Computed values

Cr4SeS5 in P1, no. 1 | HSE06 | calculated energy band gap: 1.29 eV
LaNbO3 in Pnma, no. 62 | r2SCAN | calculated energy band gap: 0.27 eV
FeScRuO5 in Cmc21 | r²SCAN+U | calculated energy band gap: 0.31 eV
Li2TaO3 in Cmcm, no. 63 | r2SCAN | calculated energy band gap: 0.65 eV
LaMgTiN3 in Pna2_1, no. 33 | r2SCAN | calculated energy band gap: 2.41 eV
Ni2ZrS4 in Cm | r2SCAN | calculated energy band gap: 0.61 eV
TaMoFe4GaGe in P4/mmm, no. 123 | r2SCAN | calculated energy band gap: 0.00 eV
Cs2XeF6 in Cmce, no. 64 | HSE06 | calculated energy band gap: 2.91 eV
AlPO4 in I-42m, no. 121 | DD-r²SCANH | calculated energy band gap: 9.43 eV; vs observed: AlPO4 (phase not stated): optical gap = 8.1 eV
CaBe4SiP2 in R-3m, no. 166 | HSE06 | calculated energy band gap: 0.13 eV
LiMo2O4 in Imma, no. 74 | r²SCAN+U | calculated energy band gap: 1.27 eV
Ru2VO5 in P-1, no. 2 | r²SCAN+U | calculated energy band gap: 0.00 eV
clinopyroxene MgGeO3 | DD-RSH-CAM with spin-orbit coupling | calculated energy band gap: 6.63 eV; vs observed: MgGeO3 (Pbca): optical gap = 5.68 eV (polycrystal, 295 K, diffuse reflectance)
NiFe2O4 in Imma | r²SCAN+U | calculated energy band gap: 1.53 eV
CoMn2WO6 in P-1 | r²SCAN+U | calculated energy band gap: 2.14 eV
BiAlO4 in I4_1md, no. 109 | r²SCAN+rVV10 | calculated energy band gap: 0.34 eV
ZrAg4As3 in I4/mmm | r²SCAN+rVV10 | calculated energy band gap: 0.00 eV
Sr3FeN3 in P6_3/m, no. 176 | r2SCAN | calculated energy band gap: 0.00 eV
Ca3PaHf3TaO14 in R-3m, no. 166 | r2SCAN | calculated energy band gap: 3.07 eV
LiBe4In4Al5Si6N20 in Pc, no. 7 | HSE06 | calculated energy band gap: 4.46 eV
CrTiMoO6 in Cmmm, no. 65 | r²SCAN+U | calculated energy band gap: 0.86 eV
La4NiMn3O12 in R-3, no. 148 | r²SCANh | calculated energy band gap: 1.20 eV
ZrFe2Cu in I4/mmm, no. 139 | r2SCAN | calculated energy band gap: 0.00 eV
Ca3Mg2As2S2 in P-3m1, no. 164 | r2SCAN | calculated energy band gap: 1.47 eV
Co8Ni6Pd3Cu11 in P4/mmm | r2SCAN | calculated energy band gap: 0.00 eV
Li2MoTe3 in P1 | r2SCAN | calculated energy band gap: 0.84 eV
TiMoSe2S2 in P3m1, no. 156 | HSE06 | calculated energy band gap: 0.00 eV
NaCrTe2 in Fd-3m, no. 227 | HSE06 | calculated energy band gap: 0.43 eV
Cr3Ge in P4/mmm, no. 123 | r2SCAN | calculated energy band gap: 0.00 eV; vs observed: Cr3Ge (A15, Pm-3n): band gap = 0 eV (a metal, no gap)
Ba5TeS4 in I4/m | HSE06 | calculated energy band gap: 2.71 eV
Ni2AlZr2N5 in R3m | r2SCAN | calculated energy band gap: 0.00 eV
Hf2SiN4 in Imma, no. 74 | r2SCAN | calculated energy band gap: 0.29 eV